Mg2SnS4 in Fd-3m | MACE-MPA-0 (machine-learned potential) (remark: without LO-TO splitting) | top zone-centre optical mode 334 cm⁻¹; vs experiment: Mg2SnS4 (Pnma): highest zone-centre phonon 400 cm⁻¹ (Raman)
TaMn₂In in P4/mmm, tetragonal | PBEsol+SOC | density of states N(E) averaged over approximately EF ± 0.2 eV 0.942 states/eV per atom | maximum local spin moment 1.641 μ_B | maximum absolute local orbital moment 0.035 μ_B
delafossite copper indium oxide in R-3m, rhombohedral | r²SCAN+D3(BJ)+SOC | conduction-band effective mass 0.51 m_0
SiSe2 in P-3m1, +2.25% biaxial strain in the (0001) plane, other dimensions held | LDA (VWN) | conduction-band effective mass 0.32 m_0
BeIn₂SiN₄ in I-42m, tetragonal | PET-OMat-S (machine-learned potential) | mean atomic volume 11.9 Å³ per atom
Ti₅Mo₃ in P4/mmm, tetragonal | DFT-r2SCAN | density of states N(E) averaged over approximately EF ± 0.2 eV 1.508 states/eV per atom
TaPt₆Ga in P4/mmm, tetragonal | WC | mean atomic volume 15.2 Å³ per atom
Zr₂TiS₄Se₂ in P3m1, trigonal | r²SCAN+D3(BJ) | ΔHf -1.64 eV atom⁻¹
CZSiS in Pmn2₁, orthorhombic, +0.75% uniaxial deformation along [001] | DFT-PBEsol | mean atomic volume 17.6 Å³ per atom; vs experiment: unstrained Cu2ZnSiS4 (Pmn21): volume 18.26 Å³/atom (296 K, diffraction)
Cs₃K₂AgSb₂ in R-3m, rhombohedral, -2.4% (10-10) biaxial strain | DFT-HSE06 | theoretical minimum vertical band gap 2.018 eV | elastic strain energy 5.295 meV atom⁻¹ | average in-plane normal stress (+ tensile, − compressive) -0.853 GPa
Cd₂Hg₄Se₃S₃ in P1, triclinic | rMS-RPBEl (remark: doubtful: it includes the strain energy of another functional's geometry) | ΔHf -0.25 eV atom⁻¹
Pb₄HgTe₅ in I4/mmm, tetragonal | GFN1-xTB (tight binding) | mean atomic volume 29.7 Å³ per atom
CaAu₄Sb₂ in R-3m, rhombohedral | SOGGA | ΔHf -0.28 eV atom⁻¹
PuOs₂Ge₂ in I4/mmm, tetragonal | DFT-r2SCAN | ΔHf -0.37 eV atom⁻¹
Sb₄Te₃ in R-3m, rhombohedral, +2.4% strain along the [0001] axis, no transverse cell relaxation | r²SCAN+D3(BJ) | theoretical electronic band gap 0.00 eV
ordered Cs₂MgSn₀.₅Si₀.₅ in Amm2, orthorhombic | DFT-HSE06 | theoretical minimum vertical band gap 0.670 eV